DFT results

formula, space group, case, method, remark, result, measured
(11-20)-oriented MgZn2S2Se surface, "P3m1, No. 156", 7.9 Å film, PBE, -, electron affinity 3.6 eV, -
CrB-type nickel monoboride, -, "neutral vacancy on the boron sublattice, 24-atom cell, B-rich", PBE, -, formation energy 0.2 eV, -
(110)-oriented gallium antimonide surface, -, 4.4 Å film, PBE, -, surface energy 0.4 J/m2, -
As2Se3, C2/m, "sheet, 1 layer", PBE+D3(BJ), -, electron affinity 4.4 eV, -
ScAl4InN6, "C2/m, No. 12", -, SCAN, doubtful: it includes the strain energy of another functional's geometry, formation energy -1.2 eV/atom, -
In2PAs, Pmn21, -, PBE, -, lattice constant a 4.283 Å; lattice constant b 8.585 Å; lattice constant c 6.052 Å; density 5.007 g/cm³; mean distance to the nearest neighbour 2.599 Å; shortest distance between two atoms 2.579 Å, -
Si2CGe, P3m1, -, PBE, -, density of states within about 0.2 eV of the Fermi level 0.256 states/eV per atom; mean Fermi velocity 5.618 10⁵ m/s, -
face-centered cubic strontium, -, "barium on a lattice site, 1 in 27", PBEsol, doubtful, substitution energy -0.1 eV, -
SnSi2Ge3, "P1, No. 1", "neutral tin self-interstitial, 24-atom cell, from the pure elements", PET-OMat-S (machine-learned potential), -, formation energy 2.6 eV, -
brucite-type H2FeO2, -, "two-dimensional crystal, 1 layer", LDA+U, "doubtful: the run may have ended in a false, metastable or unconverged electronic or spin state", largest spin moment on one atom 3.533 μB, -
(001)-oriented Sc2InN3 surface, "Immm, No. 71", 14.4 Å film, PBEsol, -, ionization energy 3.7 eV, -
2H-vanadium ditelluride, -, "two-dimensional crystal, 1 layer", LDA, doubtful: it includes the strain energy of another functional's geometry, formation energy -0.2 eV/atom, -
(110)-oriented niobium phosphide surface, "I41md, No. 109", 7.1 Å film, PET-OMAD-S (machine-learned potential), -, surface energy 2.4 J/m2, -
ordered In0.5Ga0.5Se0.5Te0.5, -, two-dimensional crystal, PBEsol, -, mean in-plane Young's modulus of the sheet 50.50 N/m, -
WC-type NbN, P-6m2, -, LDA, -, lattice constant a 2.919 Å; lattice constant c 2.840 Å, "a = 2.95, c = 2.772 Å (WC type, N-deficient, NbN0.80-NbN0.90)"
W2MoS3Se3, "Cm, No. 8", "two-dimensional crystal, 1 layer", LDA, -, theoretical band gap 1.7 eV, -
GdCo2Ni3, "Cmmm, No. 65", -, PET-OMat-S (machine-learned potential), not the ground state, shear modulus (Hill average) 62.30 GPa; Young's modulus (Hill average) 161.9 GPa; highest zone-centre vibration of the computed cell 291.3 cm⁻¹; energy of mixing from GdCo5 and GdNi5 in the P6/mmm structure 16.27 meV/atom; Poisson's ratio (Hill average) 0.299; longitudinal speed of sound in a polycrystal 4.898 km/s, -
C54 titanium disilicide, -, -, PBEsol, -, volume 14 Å³/atom, volume 14.14 Å³/atom (diffraction)
Ga4TeSe2S, P3m1, "neutral Te-on-S antisite, 32-atom cell", PBE+D3(BJ), -, theoretical widest gap near the Fermi level 0.509 eV; theoretical gap between filled and empty levels 0.509 eV, -
Li2NaAgS2, P-4m2, "Zn substituting for Li (site 2 of 2), 1 in 8", PBEsol, -, theoretical widest gap near the Fermi level 0.416 eV; theoretical gap between filled and empty levels 0.000 eV, -
BiSbSeTe2, "R3m, No. 160", "two-dimensional crystal, 3 layers", HSE06, doubtful, ionization energy 5.2 eV, -
(001)-oriented Hf5CN4 surface, "I4/m, No. 87", 9.1 Å film, PBE, -, surface energy 1.5 J/m2, -
β-silicon nitride, -, "oxygen substituting for nitrogen (site 1 of 2), 1 in 16", PBE, -, substitution energy 1.1 eV, -
(001)-oriented TiPtSi surface, "Pnma, No. 62", 11.0 Å film, PBEsol, -, work function 4.3 eV, -